crystal & symmetry & system & method & remark & result & measured \\
\hline
InGa5P3As3 & Pmm2 & neutral P-on-Ga antisite (next to 3 As and 1 P), 24-atom cell, from the pure elements & DFT-HSE06 & doubtful: it includes the strain energy of another functional's geometry & defect formation energy 3.11 eV & - \\
Tl4ZrTe4 & C2/m & - & DFT (LDA) & - & computed energy band gap 0.36 eV & - \\
CsCuF$_3$ & I4/mcm, No. 140 & - & DFT-HSE06 & - & electronic DOS in a window of about ±0.4 eV centered on the Fermi energy 0.145 states/eV per atom & - \\
MnN & I4/m & (110) surface, 15.8 Å film & DFT-HSE06 & doubtful: it includes the strain energy of another functional's geometry & specific surface energy 0.89 J/m² & - \\
TbTl$_3$ & Pm-3m, No. 221 & - & DFT (LDA) & not the ground state & magnetization M 1.44 μB/atom & - \\
Pd$_3$Te$_2$ (100) surface & Cmcm, No. 63 & slab thickness = 5.8 Å & DFT-r2SCAN & - & average nearest-neighbor distance 2.656 Å; film thickness (nucleus to nucleus) 4.140 Å; smallest interatomic separation 2.608 Å & - \\
Heusler MgNi$_2$Sb & - & point defect Pd$_\text{Ni}$, site fraction 1/16 & DFT-PBEsol & - & electronic DOS in a window of about ±0.4 eV centered on the Fermi energy 0.462 states/eV per atom & - \\
LuTeH & P-6m2, No. 187 & - & r²SCAN+D3(BJ)-ATM+SOC & - & orientationally averaged effective hole mass (harmonic average) 0.185 m₀ & - \\
orthorhombic strontium tin oxide & Pnma, No. 62 & - & DFT-r2SCAN & - & volume 13.3 A^3/atom & volume 13.13 Å³/atom (diffraction) \\
Cd$_2$GeAs$_4$ & Pnma, No. 62 & point defect Li$_\text{As}$ (4-fold site), site fraction 1/16 & optPBE-vdW & doubtful: it includes the strain energy of another functional's geometry & energy of substitution 0.34 eV & - \\
ordered In$_{0.25}$Al$_{0.75}$P & P-4m2, No. 115 & point defect Ga$_\text{Al}$ (site 1 of 2), site fraction 1/12 & DFT-r2SCAN & - & lattice parameter a 3.944 Å; unit cell dimension c 11.18 Å; average bond length at the dopant site (4 nearest neighbors) 2.381 Å; relative change in volume per atom -0.058 % & - \\
BaGaTaO$_5$ & C2/c, No. 15 & point defect F$_\text{O}$ (site 1 of 3), site fraction 1/20 & DFT (LDA) & - & computed widest band gap in the vicinity of the Fermi level 3.465 eV; computed energy gap between occupied and unoccupied states 0.000 eV & - \\
Co$_6$Pt$_2$Ni & C2/m, No. 12 & - & PET-OMat-S (machine-learned potential) & - & heat of formation -0.05 eV per atom & - \\
Mg$_6$MnGa$_2$ & P-62m, No. 189 & - & DFT-PBEsol & not the ground state & heat of formation 0.02 eV per atom & - \\
RuNi$_3$Al$_4$ (110) surface & P4/mmm, No. 123 & slab thickness = 10.4 Å & DFT-r2SCAN & - & average nearest-neighbor distance 2.458 Å; film thickness (nucleus to nucleus) 8.466 Å; smallest interatomic separation 2.375 Å & - \\
Rb2CrCl4 & I4/mmm & (100) surface, 9.9 Å film & DFT-HSE06 & doubtful & computed energy band gap 0.69 eV & - \\